Simulation summary

Calculations on Ag$_{3}$Ru$_{2}$Sb(SO$_{4}$)$_{6}$ (space group P1, #1) with r2SCAN+U yield a bulk modulus of 43 GPa.
With DFT-r2SCAN, we obtain for TiV$_{2}$Ru$_{2}$ (space group I4/mmm, #139) a bulk modulus of 243 GPa.
With DFT-r2SCAN, we obtain for KCa$_{2}$Ta$_{3}$O$_{10}$ (space group P2$_{1}$/m, #11) a bulk modulus of 87 GPa.
With r2SCAN+rVV10, we obtain for Li$_{2}$VO$_{3}$(OH) (space group P2$_{1}$, #4) a bulk modulus of 42 GPa.
Calculations on Mg$_{19}$OsS$_{20}$ (space group R$\bar{3}$m, #166) with r2SCAN+rVV10 yield a bulk modulus of 86 GPa.
With r2SCAN+U, we obtain for Ge$_{2}$MoO$_{6}$ (space group P2$_{1}$/c, #14) a bulk modulus of 247 GPa.
With DFT-r2SCAN, we obtain for Nb$_{5}$Ga$_{2}$C$_{4}$ (space group P6$_{3}$/mmc, #194) a bulk modulus of 208 GPa.
Calculations on Li2BaMg6Ti6O20 (space group R-3) with r2SCAN+U yield a bulk modulus of 129 GPa.
Calculations on RhPd2Au3Be4 (space group Amm2) with DFT-r2SCAN yield a bulk modulus of 177 GPa.
When CoAs (MnP-type orthorhombic, Pnma) is measured, the bulk modulus is 123 GPa (high-pressure diffraction). With DFT-r2SCAN, we obtain for CoAs (space group P63/mmc) a bulk modulus of 146 GPa.
With r2SCAN+rVV10, we obtain for Ta$_{10}$As$_{3}$Se$_{2}$ (space group Cmme, #67) a bulk modulus of 99 GPa.
Calculations on Sn$_{7}$As$_{18}$ (space group R$\bar{3}$m, #166) with r2SCAN+rVV10 yield a bulk modulus of 37 GPa.
Calculations on Mg$_{3}$Hf$_{4}$NbN$_{8}$ (space group P$\bar{4}$m2, #115) with DFT-r2SCAN yield a bulk modulus of 233 GPa.
Calculations on Y12O12(CN2)4TeSe (space group P21/m) with DFT-r2SCAN yield a bulk modulus of 123 GPa.
Calculations on CaMo3S4 (space group P-1) with r2SCAN+rVV10 yield a bulk modulus of 84 GPa.
With DFT-r2SCAN, we obtain for Ni$_{3}$Te$_{4}$ (space group P$\bar{3}$m1, #164) a bulk modulus of 49 GPa.